Simulation summary

crystal; symmetry; case; method; result
Ba3Sc4O9; R-3m; site: Ba2; an estimate of Ce³⁺'s light (PBEsol ΔSCF and a learned potential's force constants, scaled to measurement); predicted energy of the 5d–4f luminescence of Ce³⁺ 2.47 eV
Sr2La2O5; Cmce; -; r²SCAN; "elongation of the equilibrium morphology 1.019; flatness of the equilibrium crystal habit 1.05; percentage area of the main crystallographic form in the equilibrium habit 26 %; surface energy weighted by Wulff facet area fractions 0.99 J/m2; E_f of a 5 nm nanoparticle -3.184 eV per atom; particle sphericity from the Wulff construction 0.95"